Calculated properties

## Zr3TaC4 (Pm-3m)
DFT-r2SCAN results
net magnetization: 0.00 μ_B/atom

## HfNbC2 (No. 166)
phonons alone in r²SCAN, at 300 K results
electron MFP at 300 K from r²SCAN: 5.1 nm

## Ag2Al2Te3Se (No. 5)
r²SCAN+rVV10 results
ΔE_f: -0.47 eV per atom

## Y3CuO (No. 62)
DFT-r2SCAN results
crystallographic density D_x: 5.65 g/cm³
energy above the convex hull of competing phases: -10 meV atom⁻¹
cohesive energy per atom: 5.22 eV per atom
DOS at E_F: 0.16 per eV per atom

## Pr2Zn3Ge6 (No. 63)
r²SCAN+rVV10 results
volume per atom: 19.7 Å³/atom
measured: volume = 19.79 Å³/atom (293 K, diffraction)

## Ag3O (No. 162)
r²SCAN with the coupling to phonons results
electronic specific heat coefficient γ calculated with r2SCAN: 1.57 mJ/(mol K²)

## Ba5Ta4O15 (No. 164)
DFT-HSE06 results
remark: without LO-TO splitting
top zone-centre optical mode: 878 cm⁻¹

## trirutile-type magnesium tantalate
r²SCAN with independent particles and HSE06's gap, at long wavelengths results
IPA birefringence Δn(0) in the static limit: 0.088
n(0) (IPA): 2.10
measured: refractive index = 2.07 (in the basal plane, direct focusing in a polarizing microscope)

## TaMo2B2 (P4/mbm), (211) surface
DFT-r2SCAN results
surface energy γ: 2.83 J m⁻²

## Ca2LaTaO6(111) (No. 7)
DFT-r2SCAN results
surface energy γ: 1.21 J m⁻²

## ZrSnO4 (No. 65)
Boltzmann equation in r²SCAN+rVV10 results
wave-like tunneling fraction of the lattice thermal conductivity at 300 K from the Boltzmann transport equation with r2SCAN: 1.31 %
anisotropy factor κ_lat(max)/κ_lat(min) at T = 300 K from the BTE with the r2SCAN meta-GGA: 1.60
smallest principal value of the lattice thermal conductivity tensor at 300 K from the Boltzmann transport equation with r²SCAN: 25.02 W m⁻¹ K⁻¹
average phonon broadening relative to mode frequency at 300 K from the BTE with the r2SCAN functional: 1.25 %
average κ_lat (r2SCAN+vdW, 300 K): 30.5 W m⁻¹ K⁻¹

## GePo2O6 (P21/c)
an optimally tuned hybrid (PBE-based) results
tuned percentage of short-range HF exchange: 22.3 %
Wannier function spread (tuning orbital): 1.08 Å²

## K2Ga2Sb2O7 (P-3m1)
DFT-r2SCAN results
r2SCAN electronic dielectric constant: 3.11

## CdZn3Au2Ga2S8 (No. 1)
DFT-r2SCAN results
net magnetization: 0.00 μ_B/atom

## LiYbPb (No. 187)
DFT-r2SCAN results
crystallographic density D_x: 8.69 g/cm³
energy above the convex hull of competing phases: -53 meV atom⁻¹
cohesive energy per atom: 2.73 eV per atom
DOS at E_F: 1.24 per eV per atom

## Ag3PS4 (Pmn21)
DFT-HSE06 results
ΔE_f: -0.28 eV per atom

## antimony pentachloride(20-21) (No. 194)
r²SCAN+rVV10 results
surface energy γ: 0.08 J m⁻²

## orthorhombic La2TiO5, start: HSE06, carriers: electrons
G0W0@HSE06, with spin-orbit coupling where it matters, at 300 K results
G0W0 electron density-of-states effective mass: 2.91 mₑ

## Sc6MgIr5(123) (No. 71)
DFT-r2SCAN results
work function Φ: 3.95 eV

## CoGa4(11-26) (No. 166), nonmagnetic calculation
DFT-r2SCAN results
surface energy γ: 1.10 J m⁻²

## Nb9O21(AsO4) (No. 5)
DFT-r2SCAN results
crystallographic density D_x: 4.59 g/cm³
energy above the convex hull of competing phases: -13 meV atom⁻¹
cohesive energy per atom: 6.51 eV per atom

## Y2FeCrO6 (No. 14)
DFT-r2SCAN results
net magnetization: 0.00 μ_B/atom

## MnAl3 (No. 221)
DFT-r2SCAN results
ΔE_f: -0.19 eV per atom
measured: MnAl3 (phase not stated): formation enthalpy = -15.3 kcal/mol (298 K)

## IrAl3 (No. 194), wavelength: 633, thickness: 10
DFT-r2SCAN results
CIE 1976 colour parameter b*: 0.0
chroma C*: 0.0
flat-surface solar absorptance: 62 %
luminous transmittance in daylight (10 nm film): 37 %
width of the photon-energy range with indefinite permittivity: 0.00 eV
polarization-dependent reflectance difference (633 nm): 4 points

## Li2Al2CrSbO8 (No. 8)
r²SCAN+U, with HSE06's ε∞ results
static k value: 8.8

## PuBi2 (Cmcm)
r²SCAN+rVV10 results
ΔE_f: -0.56 eV per atom
measured: PuBi2 (phase not stated): formation enthalpy = -126 kJ/mol (298 K)

## phosphorus pentaselenide (No. 14)
r²SCAN+rVV10 results
ΔE_f: -0.03 eV per atom

## CaSb2Te4 (No. 166)
r²SCAN+rVV10 results
net magnetization: 0.00 μ_B/atom

## ZrPd2Cu (No. 139)
DFT-r2SCAN results
ΔE_f: -0.61 eV per atom

## Ba2GeAs2 (No. 14)
r²SCAN+rVV10 results
net magnetization: 0.00 μ_B/atom

## Nd2Ni2Cd (No. 127)
DFT-r2SCAN results
crystallographic density D_x: 8.06 g/cm³
energy above the convex hull of competing phases: 21 meV atom⁻¹
DOS at E_F: 0.63 per eV per atom

## HfNiBi (No. 51)
r²SCAN, from the optical spectrum results
Drude plasma frequency: 4.66 eV